DFT results

- Sc3As2Te [P63/mmc]: PBEsol + SOC intraband plasma frequency Ω_p 3.0 eV, rms electron speed at E_F 0.50 ×10⁶ m/s, ħω_ln 22 meV, ħω̄_2 25 meV, Eliashberg function moment 2∫ω α²F(ω) dω 83 meV², energy below which phonons contribute 50% of the EPC constant λ 26 meV
- Ti8ON7 [Fm-3m]: r2SCAN average self-force constant of Ti 218 N/m, average self-force constant of O 146 N/m, average self-force constant of N 248 N/m
- W3Se4S2 [P-6m2]: r2SCAN and r2SCAN+rVV10 largest component of the Pockels tensor 0.08 pm/V, largest EO figure of merit n³r 4.06 pm/V, largest electro-optic n³r normalised to the permittivity along the field 0.30 pm/V
- VSF3 [No. 14], temperature: 300 K: r2SCAN+U κ_L 1.8 W m⁻¹ K⁻¹, lattice thermal conductivity κ_l in the absence of isotopic disorder 1.8 W m⁻¹ K⁻¹, lattice thermal conductivity of a polycrystal with 100 nm grains 1.5 W m⁻¹ K⁻¹, lattice thermal diffusivity (D_lat) 0.75 mm²/s, isochoric volumetric heat capacity 2.35 MJ/(m³ K), anharmonic phonon line width in % of frequency (heat-capacity-weighted average) 4.1
- Ba4Nb3O10 [No. 139]: r2SCAN (remark: may be too low, without LO-TO splitting) ω_max 659 cm-1
- BaSr3Bi2O [No. 107], temperature: 300 K: r2SCAN+rVV10 heat-carrier mean free path (median) 23 nm, median phonon group velocity (heat-carrying modes) 1.7 km s⁻¹, τ_median of heat-conducting phonons 13 ps
- CaBi2O4 [No. 15]: HSE06 optical permittivity ε_opt 4.29, refractive index 2.07, birefringence 0.153, sub-bandgap reflectance 0.121, α_e 15.4 Å³ per formula unit
- Bi2Te3 [P-3m1]: r2SCAN+rVV10 ΔE_hull 0.0 meV per atom, energy of cohesion 2.79 eV atom⁻¹, crystallographic density D_x 7.46 g cm⁻³, formation energy with SOC -0.186 eV atom⁻¹; vs experimental value: Bi2Te3 (R-3m): cohesive energy 2.34 eV per atom (heats of formation), density 7.5 g/cm³ (solid at its melting point), formation enthalpy -17.9 kcal/mol (298 K, EMF)
- CoNi4 [No. 166]: r2SCAN per-axis rms displacement of Co atoms from equilibrium at 298 K 0.067 angstrom, per-axis rms displacement of Ni atoms from equilibrium at 298 K 0.066 angstrom
- SrAu2S2 [No. 141], temperature: 300 K: r2SCAN+rVV10 upper cut-off frequency enclosing 50% of the integrated spectral thermal conductivity κ(ω) 35 cm-1, upper cut-off frequency enclosing 90% of the integrated spectral thermal conductivity κ(ω) 85 cm-1
- YCo3O6 [No. 12], hole carriers: r2SCAN+U + SOC max. power factor/τ (T = 300 K) 25 ×10¹⁰ W/(m K² s), max. power factor/τ (T = 600 K) 37 ×10¹⁰ W/(m K² s), max. power factor/τ (T = 900 K) 39 ×10¹⁰ W/(m K² s)
- SiAs4Se8 [No. 216]: r2SCAN and r2SCAN+rVV10 optical permittivity ε_opt 13.0, ε_ionic 14.3, refractive index 3.61, birefringence 0.000, sub-bandgap reflectance 0.321, α_e 62.1 Å³ per formula unit
- Sr2BiGaS5 [No. 36], temperature: 300 K: r2SCAN+rVV10 κ_L 1.7 W m⁻¹ K⁻¹, lattice thermal conductivity κ_l in the absence of isotopic disorder 1.7 W m⁻¹ K⁻¹, lattice thermal conductivity of a polycrystal with 100 nm grains 1.3 W m⁻¹ K⁻¹, lattice thermal diffusivity (D_lat) 1.1 mm²/s, isochoric volumetric heat capacity 1.60 MJ/(m³ K), anharmonic phonon line width in % of frequency (heat-capacity-weighted average) 2.5
- BiCuW2O8 [No. 2]: r2SCAN atomic volume 13.3 Å^3/atom; vs experimental value: BiCuW2O8 (P1): volume 13.12 Å³/atom (diffraction)
- Ge(SeO3)2 [No. 14], temperature: 600 K: r2SCAN κ_L 4.7 W m⁻¹ K⁻¹, lattice thermal conductivity κ_l in the absence of isotopic disorder 4.8 W m⁻¹ K⁻¹, lattice thermal conductivity of a polycrystal with 100 nm grains 3.6 W m⁻¹ K⁻¹, lattice thermal diffusivity (D_lat) 1.8 mm²/s, isochoric volumetric heat capacity 2.65 MJ/(m³ K), anharmonic phonon line width in % of frequency (heat-capacity-weighted average) 3.0
- NiIrSbO6 [No. 102]: r2SCAN+U and HSE06 optical permittivity ε_opt 6.75, ε_ionic 8.13, refractive index 2.60, birefringence 0.140, sub-bandgap reflectance 0.197, α_e 15.3 Å³ per formula unit
- Ba2ScAlSe5 [Cmc21], at 300 K: r2SCAN+rVV10 upper cut-off frequency enclosing 50% of the integrated spectral thermal conductivity κ(ω) 38 cm-1, upper cut-off frequency enclosing 90% of the integrated spectral thermal conductivity κ(ω) 116 cm-1
- MgZnS2 [No. 115]: r2SCAN average linear coefficient of thermal expansion (CTE) at 100 K 1.2 ppm/K, average linear coefficient of thermal expansion (CTE) at 200 K 4.9 ppm/K, average linear coefficient of thermal expansion (CTE) at 300 K 6.3 ppm/K, average linear coefficient of thermal expansion (CTE) at 400 K 6.9 ppm/K, average linear coefficient of thermal expansion (CTE) at 500 K 7.2 ppm/K, average linear coefficient of thermal expansion (CTE) at 700 K 7.5 ppm/K
- HgZnS2 [No. 33], temperature: 300 K: r2SCAN lattice thermal conductivity along the a axis within a single 100 nm grain 0.81 W m⁻¹ K⁻¹, κ_L along b in a single 100 nm grain 0.86 W m⁻¹ K⁻¹, lattice thermal conductivity κ_L of an individual 100 nm crystallite along the c axis 0.85 W m⁻¹ K⁻¹
- CaAlSiH [P3m1], holes: HSE06 + SOC thermopower at 900 K for a doping level of 1e+18 cm⁻³ 383 μV K⁻¹, thermopower at 900 K for a doping level of 1e+19 cm⁻³ 365 μV K⁻¹, thermopower at 900 K for a doping level of 1e+20 cm⁻³ 195 μV K⁻¹, thermopower at 900 K for a doping level of 1e+21 cm⁻³ 104 μV K⁻¹
- ZnBeSe2 [Cm], at 600 K: r2SCAN heat-carrier mean free path (median) 61 nm, median phonon group velocity (heat-carrying modes) 2.5 km s⁻¹, τ_median of heat-conducting phonons 21 ps
- α-Li3AlH6: r2SCAN per-axis rms displacement of Li atoms from equilibrium at 0 K 0.094 angstrom, per-axis rms displacement of Al atoms from equilibrium at 0 K 0.055 angstrom, per-axis rms displacement of H atoms from equilibrium at 0 K 0.140 angstrom
- Ca4SnS5 [No. 79]: r2SCAN + SOC intrinsic a-axis conductivity per unit relaxation time (σ_a/τ) at T = 900 K 0.00027 ×10¹⁸ per Ω m s, undoped electrical conductivity over relaxation time along the c axis at 900 K 0.0016 ×10¹⁸ per Ω m s
- AgCuZnSnTe4 [No. 82]: r2SCAN + SOC (remark: The undoped crystal's own electrons and holes change the coefficient by 10 μV/K or more up to 10²⁰ per cm³ at 300 K, up to 10²⁰ at 600 K and up to 10²⁰ at 900 K, and the second set's often at heavier doping and lower temperature too. Those values, of which some even have their sign reversed, hang on the overlap, and on giving electrons and holes the same relaxation time. r2SCAN can close a real gap. HSE06 gives these bands a gap of 0.24 eV) intrinsic carrier density at 300 K 3.2e+19 cm⁻³, intrinsic carrier density at 600 K 5.2e+19 cm⁻³, intrinsic carrier density at 900 K 8.5e+19 cm⁻³